{"compound": "Cs2BaTiS4", "space_group": "P-3m1", "method": "PET-OMat-S (machine-learned potential)", "bulk modulus B0 [GPa]": 28}
{"compound": "EuZn2Ge2", "space_group": "P4/nmm", "system": "+4.5% shear strain between [110] and [001]", "method": "GGA-PBE", "nearest-neighbor distance averaged over all atoms [Å]": 2.667, "minimum distance from Eu to its nearest neighbors [Å]": 3.287, "maximum first-shell Eu–neighbour separation r_max [Å]": 3.522}
{"compound": "MnFe2Ni2", "space_group": "I4mm", "system": "-1% uniaxial strain along [001]", "method": "GGA-PBE", "volume [Å³ per atom]": 10.8}
{"compound": "NiO", "space_group": "P4/nmm", "method": "rev-vdW-DF2", "volume [Å³ per atom]": 10.4, "measured": "NiO (Fm-3m): volume 9.11 Å³/atom (diffraction)"}
{"compound": "ordered Hf0.25Zr0.75O2", "space_group": "P-42m, tetragonal", "system": "under biaxial strain of -2% in the (110) plane", "method": "GGA-PBEsol", "strain energy Es [meV per atom]": 8.848, "⟨σ∥⟩ (tension positive) [GPa]": -5.926}
{"compound": "BiInRh2La", "space_group": "I4mm, tetragonal", "method": "LAK", "calculated band gap [eV]": 0.00}
{"compound": "ordered Sc0.75Al0.25N", "space_group": "Pm, monoclinic", "method": "SevenNet-l3i5 (machine-learned potential)", "volume [Å³ per atom]": 12.8}
{"compound": "Al3GaSb2As2", "space_group": "Pm, monoclinic", "method": "PET-OMat-S (machine-learned potential)", "remark": "without LO-TO splitting", "top zone-centre optical mode [cm-1]": 338}
{"compound": "Sn2CSi5", "space_group": "Cmm2, orthorhombic", "system": "-0.75% [010] uniaxial strain", "method": "GGA-PBEsol", "strain energy Es [meV per atom]": 0.460, "uniaxial tensile stress (negative in compression) [GPa]": -0.911}
{"compound": "Rb2MnTe2", "space_group": "Ibam", "method": "r²SCAN+rVV10", "total magnetic moment per atom [μB per atom]": 1.00}
{"compound": "AlBN2", "space_group": "P-6m2", "system": "at 1 GPa", "method": "MACE-MPA-0+D3(BJ) (machine-learned potential)", "volume [Å³ per atom]": 11.1}
{"compound": "Ga2InAs3", "space_group": "Cm, monoclinic", "method": "LDA", "volume [Å³ per atom]": 24.0}
{"compound": "Nowotny–Juza ZnLiP", "method": "HSE06@PBE", "calculated lowest direct bandgap [eV]": 2.624}
{"compound": "ordered Zn0.5Hg0.5Br2", "system": "ultrathin sheet, both in-plane lattice constants changed by +2.4%", "method": "PBE+D4", "hole conductivity effective mass (directional harmonic mean) [m_0]": 0.903, "strain energy Es [meV per atom]": 6.128, "mean in-plane 2D stress (positive = tensile) [N/m]": 0.940}
{"compound": "Nb2LiO5", "space_group": "Cmmm, orthorhombic", "system": "+2.25% [010] uniaxial strain", "method": "MACE-MPA-0 (machine-learned potential)", "remark": "doubtful: it relaxed to a cell whose proportions differ from the given one's by over 8%", "volume [Å³ per atom]": 12.9}
{"compound": "BiP2", "space_group": "P2_1/m, monoclinic", "method": "LDA", "volume [Å³ per atom]": 21.9}